Calculated properties

| Crystal | Space group | Case | Theory | Remark | Result | lab value |
|---|---|---|---|---|---|---|
| ZrCl4 adsorbed on Ir(111), with a quarter layer of O in fcc hollows (2×2) | - | coverage 0.98 per nm², intact | r²SCAN+rVV10 | - | min. d(Zr–Ir), adsorbate Zr to surface Ir 2.80 angstrom; min. d(Cl–Ir), adsorbate Cl to surface Ir 2.42 angstrom; min. d(Zr–O), adsorbate Zr to surface O 2.15 angstrom; largest change in Zr-Cl bond length on adsorption 0.246 angstrom | - |
| amorphous In-Ga-Zn-O (In:Ga:Zn = 1:3:6) | - | O atom (neighbours Zn at 1.91 Å (which has 4 O), Zn at 1.95 Å (4 O), Zn at 2.08 Å (5 O), In at 2.15 Å (5 O); 4.81 Å from the defect) at interstitial H (charge 0; as H on metal; nearest metals Zn at 1.7 Å, Zn at 1.7 Å, Zn at 2.6 Å, Zn at 3.3 Å and Ga at 3.4 Å) | HSE06 on r²SCAN geometries | a learned potential made the glass; the structure isn't a minimum in HSE06; this form is never the stable one in HSE06 | isotropic component of the ¹⁷O hyperfine tensor -14.6 MHz; smallest-magnitude principal value of the ¹⁷O hyperfine tensor 2.7 MHz; intermediate-magnitude ¹⁷O A-tensor principal component 2.9 MHz; oxygen-17 principal hyperfine parameter A of largest magnitude -49.3 MHz | - |
| trivalent Si center back-bonded to two N atoms and one O atom near the Si(001)/Si2N2O interface | - | 3.5 Å into the amorphous Si2N2O from interface 1, total charge 0, reaction: Si• + HCl → Si-Cl + H | DFT (r2SCAN) | one path at one site in one model; an end point may not be fully relaxed; not checked against measurements | reaction energy from isolated reactants to isolated products 0.93 eV | - |
| W(110) (clean surface) | - | N atom (in C8H24N4Ta; bonded to 2 C and Ta) of reacted Ta(NMe2)5 (split into C8H24N4Ta (on W) and C2H6N (on W)), areal coverage of 0.88 per square nanometer | r²SCAN on r²SCAN+rVV10 geometries | other products may be lower; the hole is probably overscreened in this small cell; a charge-transfer final state, so the main line may lie higher | final-state partial charge on N from Bader analysis, including the charge of the core hole -1.18 e; adsorbate Bader electron gain in the core-hole state (overstates charge transfer) 0.85 | - |
| InGaZnO4 | P2/m | Se substituting for O, ordered cation arrangement, at the O site with 2 Ga and 2 Zn nearest neighbours, mean distance 2.03 Å, net magnetization 1 μB in charge state +3 and 0 μB in charge state +2, metastable structure in charge state +3 | DD-r²SCAN | one charge is never the lowest (negative U) | ΔQ in the one-dimensional configuration coordinate diagram (+3/+2) 5.05 amu^½ Å; maximum displacement of any atom between the q = +3 and q = +2 geometries 0.28 angstrom | - |
| LaRuSi | P4/nmm | - | DFT (r2SCAN) | - | a-axis lattice constant 4.247 angstrom; lattice parameter c 7.196 angstrom | a = 4.211, c = 7.078 Å (diffraction) |
| amorphous Si3N4 with 4.3×10¹⁴ cm⁻² NH2 and 4.3×10¹⁴ cm⁻² NH | - | reaction N-H* + HfCp2Cl2 → N-Hf(C5H5)Cl2* + CpH (HfCp2Cl2 = dichlorobis(cyclopentadienyl)hafnium), simulation cell cross-section 1.16 nm² | rev-vdW-DF2//r²SCAN+rVV10 | not checked against measurements; its edge-sharing tetrahedra may be unusually reactive; one patch of a glass that a learned potential made; the slab has a lower form | energy of the adsorbed products relative to the separated reactants 0.34 eV; reaction energy including product desorption, relative to the separated reactants 0.71 eV; ΔE_rxn (separated reactants → separated products, surface annealed) 0.05 eV; desorption energy of the gaseous by-product 0.37 eV | - |
| gas-phase reaction WCl5 → WCl4 + Cl | - | - | r²SCAN+rVV10//PBE0-D3(BJ) | spin-orbit coupling is treated only roughly | ΔH_rxn at 298 K 283.4 kJ/mol | - |
| (100)-(2×1) Si0.5Ge0.5 with one F on each dimer atom | - | etch step (*Si)2GeF2 → the surface without it + GeF2(g) (GeF2 leaving; once the site has reacted with 1 F2), site with one Ge atom initially bonded to two F (1.72, 1.77 Å) and two Si (2.39, 2.40 Å), 1.22 nm² surface cell | RPBE//r²SCAN+rVV10 | r2SCAN+rVV10 missed its lab check on barriers; one random arrangement of the alloy | energy barrier 1.82 eV; reverse barrier from an intermediate 1.47 eV; largest cumulative energy rise from any state to a later one on the reaction and desorption pathway 1.82 eV | - |
| SiHOC(CH3)(CHC(CH3)(O))* → acac* + SiH* on Mo(321) | - | acac: acetylacetonate | rev-vdW-DF2 | this method missed its lab check; no saddle, as the path falls straight to the products; the top lies below the separated reactants or products | top of the proposed energy profile, referenced to the adsorbed reactant -0.04 eV | - |
| Si impurity at the coincidence-matched Ru(0001)/Ta(110) (bcc) heterointerface | - | area per solute 0.76 nm², surface cell ratio 6:5, relative rotation 19.5°, residual Ta strain 0.2% / -1.8% | DFT-PBEsol | not checked against measurements; an idealized interface, with no sites tried inside the Ta | segregation energy at the most stable site, relative to a substitutional site in bulk Ru (negative = favorable segregation) -0.47 eV | - |
| cubic AlP | - | Mg substituting for Al, q = -1, defect density 1×10²⁰ cm⁻³, RTA at 300 K, without phonon-carrier scattering | HSE06 (partly with r²SCAN force constants) + T-matrix and Boltzmann transport | the same calculation in r2SCAN missed its lab check on dopants that give free carriers; the defect's scattering is probably a little low | phonon frequency at 50% cumulative lattice thermal conductivity 2.6 THz; Λ_ph at 50% cumulative κ_ph 280 nm | - |
| Si(110), with one H on each top Si atom | - | reaction Si-H* + SiCl4 → Si-SiCl3* + HCl, 1.25 nm² cell, gas at 10 Pa | transition-state theory on rev-vdW-DF2//r²SCAN+rVV10 | this method missed its lab check on sticking probabilities; with estimated vibrations | lg(k/s⁻¹) for the reaction starting from the adsorbed state, 250 °C -13.0 | - |
| supported Ru_3 cluster on bare m-HfO2(-111) | - | lowest total energy among the structures sampled, no cluster-surface reaction | rev-vdW-DF2 | the same calculation in r2SCAN+rVV10 missed its lab check; rests on an intact structure that is metastable against reacting with the surface; the flat form isn't level | island binding energy per atom with respect to well-separated adatoms (> 0 if bound) 1.18 eV; detachment energy of one atom to an isolated adatom 1.95 eV | - |
| wurtzite GaN | P63mc | interstitial Mo, net spin 2 μB at charge +2 and 1 μB at charge +1 | HSE06 + one-dimensional multiphonon theory | the carrier changes its orbital on the way; from an extrapolated curve; near or past the s-wave limit, so it only shows fast capture; such values missed their lab check badly, and real capture can be far faster | direct NMP electron capture cross section, 300 K, charge state +2 3.1e-13 cm²; direct NMP electron capture cross section, 150 K, charge state +2 6.2e-13 cm²; direct NMP electron capture cross section, 450 K, charge state +2 2e-13 cm²; electron capture coefficient C_n at 300 K by direct multiphonon capture, initial charge state +2 8.1e-06 cm³/s; E_σ for electron capture near 300 K, initial charge state q = +2 -0.03 eV | - |
| wurtzite-type AlN with calcium substituted on 8.33% and silicon on 8.33% of the cation sites | - | ε = -2% (biaxial), (0001) film, Al40Ca4Si4N48 SQS supercell, collective wurtzite-to-wurtzite inversion via the layered-hexagonal geometry | r²SCAN+rVV10 | this method missed its lab check; real films switch at far lower fields | intrinsic switching field from the maximum slope of the energy path, forward 50.2 MV/cm; intrinsic coercive field from max. dE/dP along the path, backward switching 50.4 MV/cm | - |
| the reaction Rh(cyclo[CH2CH2CHCHCH2CHCHCH])(Cp)* → Rh(Cp)* + cyclo[CH2CH2CHCHCH2CHCHCH]* on Rh(111) | - | - | harmonic transition-state theory on rev-vdW-DF2 | this method missed its lab check on barriers; close to its periodic image, so may depend on the cell's size; DFT didn't follow the whole path; the saddle is mainly another motion than the bond's breaking | log10 of the reverse rate constant in s⁻¹ at 300 °C, per site at unit coverages 1.0 | - |
| BO on Ru(0001) | - | - | optB88-vdW//rev-vdW-DF2 | the same calculation in rev-vdW-DF2 missed its lab check | formation energy referenced to gas-phase BH3, H2O and H2 -2.15 eV | - |
| TiSi2 | Cmcm | Ti vacancy | r²SCAN + transition-state theory with r²SCAN vibrations | this method missed its lab check on diffusion in compounds; a lower path may exist | log10(D_defect,b / cm² s⁻¹) at 300 °C -54.9 | - |
| amorphous In-Ga-Zn oxide (In:Ga:Zn = 1:3:2) | - | Ga atom (bonded to 4 O; 3.32 Å from the defect) at an O vacancy holding two H (charge +2; as one H on metal and a hydroxyl; the missing O was bonded to 2 Ga and 1 Zn; nearest metals Ga at 1.9 Å, Ga at 2.0 Å, Zn at 2.9 Å, Ga at 3.3 Å and Ga at 3.3 Å) | DFT (r2SCAN) | such values missed their lab check; a learned potential made the glass | C_Q(⁷¹Ga) 21.9 MHz; quadrupolar asymmetry parameter η_Q 0.84 | - |
| P42/nmc tetragonal HfO2, Ca on 3.12% of cation sites, compensating O vacancies on 1.56% of O sites | - | ε_xx = ε_yy = -2% referred to the polar phase's (111) plane, this phase's own lowest-energy orientation, one SQS realization, Hf31CaO63 | DFT (r2SCAN) | the same calculation in r2SCAN+rVV10 missed its lab check; the tetragonal cell is distorted, and is tetragonal only on average; functionals disagree widely | mean static relative permittivity at constant strain 38.7; zero-frequency out-of-plane permittivity, strain-clamped, with the fourfold axis roughly 55° from the film normal 50.2; lowest eigenvalue of the clamped static dielectric tensor 16.4; middle eigenvalue of the static dielectric tensor at fixed strain 34.8; ε_max^S (static, largest principal value) 65.1 | - |
| elementary step Ti(NH2)Cl2* → TiCl2* + NH2* on TiN(100) with mixed N/Ti termination | - | - | harmonic transition-state theory on RPBE//rev-vdW-DF2 | - | 200 °C forward rate constant, log10(k/s⁻¹) -1.4; 300 °C forward rate constant, log10(k/s⁻¹) 1.0; 400 °C forward rate constant, log10(k/s⁻¹) 2.8; log10 of the reverse rate constant in s⁻¹ at 300 °C, per site at unit coverages 9.0 | - |
| fluorinated wurtzite ZnO(0001), with 5.6 bridging F per nm² | - | etch step *ZnF2 + *O + HF(g) + H2O(g) → *ZnF2-F + *O-H + H2O(g) (HF splitting its H-F bond over ZnF2 and O, with H2O as the proton's relay), 1.08 nm² cell | rev-vdW-DF2//r²SCAN+rVV10 | not checked against measurements; a higher saddle may lie on the way; the barrier may be largely the molecule's release from another site; the polar slab has an unscreened field | forward activation barrier starting from the adsorbed reactant 1.25 eV; saddle-point energy relative to the separated reactants -0.65 eV | - |
| orthorhombic Hf0.5Zr0.5O2 film between (001)-oriented tungsten electrodes, with 6.0 extra oxygen atoms per square nanometer | - | Zr atom (bonded to 6 O at 2.02 to 2.16 Å; 3.4 Å from the defect's centre; 3.0 Å into the orthorhombic Hf0.5Zr0.5O2 from the electrode's outer plane that the polarization points towards) at Cl on O's site (1.5 Å into the orthorhombic Hf0.5Zr0.5O2 from the electrode's outer plane that the polarization points towards) in a stack | LAK ΔSCF on r²SCAN geometries | atoms' shifts narrowly missed their lab check; one small model of the interface; the stack has a lower, rebuilt form; includes a wider rearrangement of the stack; without the defect, a final state screened by an electron from the metal, up to 1 eV under the poorly screened one; a final state screened by an electron from the metal, up to 1 eV under the poorly screened one | Zr 3d chemical shift relative to the same atom in the absence of the defect 0.32 eV | - |
| Ti5Si3 | P63/mcm | C on Si's site | DFT (r2SCAN) | - | defect relaxation volume (192-site supercell) -11.2 Å3; distance from the point-defect atom to the closest titanium atom 2.26 angstrom; displacement of the C defect atom from its site center 0.23 angstrom | - |
| the gas-phase ion-pair formation e⁻ + TaO(NH2)2 → TaO(NH2)⁺ + NH2⁻ + e⁻ | - | - | PBE0-D3(BJ)//ωB97X-D3(BJ) | not checked against measurements | thermodynamic threshold (T = 0 K) 11.19 eV | - |
| bare bixbyite Y2O3(111) surface | - | ligand transfer O* + Hacac → O-H* + acac*, which hands acac to a top Y atom (originally bonded to 5 O), 1.94 nm^2 surface supercell | HSE06-D3(BJ)//r²SCAN+rVV10 | not checked against measurements | adsorption energy of the unreacted molecule (negative = exothermic) -1.64 eV; energy of the product relative to the separated reactants -2.66 eV; reaction energy (from the separated reactants to the product, in the surface's lowest form found) -3.21 eV | - |
| single Ru adatom on free-standing monolayer h-BN with an H-terminated six-atom ring vacancy (6 rim atoms, one H each) | - | landing site, 72 atoms in the sheet supercell | r²SCAN+rVV10 | - | HOMO energy relative to the vacuum level on the atom's side -4.38 eV; LUMO energy relative to the vacuum level on the atom's side -2.46 eV | - |
| 4H-SiC | P63mc | interstitial N paired with interstitial O, 4H, q = +2, S = 1/2, approx. Cs point group | DD-PBE0 on HSE06 geometries | - | total net spin on carbon atoms 0.45 electrons; total net spin on nitrogen atoms 0.32 electrons; total net spin on oxygen atoms 0.01 electrons; total net spin on silicon atoms 0.21 electrons | - |
| amorphous In-Ga-Zn-O (In:Ga:Zn = 5:1:3) | - | In atom (bonded to 6 O at 2.13 to 2.34 Å) (the higher in coupling of 2 such), pristine, quenched model 2 | LAK on r²SCAN geometries | such values missed their lab check, which had only other elements; a learned potential made the glass | indium-115 quadrupolar coupling C_Q 144 MHz | - |
| unsupported (010) nanosheet comprising 2 cationic layers of antipolar Pbca-ZrO2 | - | indices in the a, b, c = 10.1, 5.3, 5.1 Å setting, adsorbate-free | PBEsol on r²SCAN+rVV10 geometries | not checked against measurements; the film left that phase as it relaxed, and what it became depends on the search | surface excess energy per unit area relative to the parent crystal, averaged over both sides 1.174 J m-2; total energy relative to the bulk m-phase (P21/c) 979.1 meV per cation; magnitude of the vacuum-level offset between the two faces 0.00 eV | - |
| amorphous In-Ga oxide (In:Ga = 1:1) | - | In atom (neighbours O at 2.00, 2.04, 2.23 and 2.39 Å; H at 1.81 Å; nearest metal Ga at 3.26 Å; 1.63 Å from the defect) at an O vacancy holding one H (charge -1; as H on metal; the missing O was bonded to 3 In; nearest metals In at 1.6 Å, In at 2.1 Å, Ga at 3.1 Å, In at 3.5 Å and In at 3.6 Å) | HSE06 on r²SCAN geometries | such values missed their lab check, which had only other elements; a learned potential made the glass; it may ionize in a larger cell; metals trap two of the electrons, and in HSE06 such forms are almost never as stable as charge +1 | indium-115 quadrupolar coupling C_Q 354 MHz; quadrupolar asymmetry parameter η_Q 0.72 | - |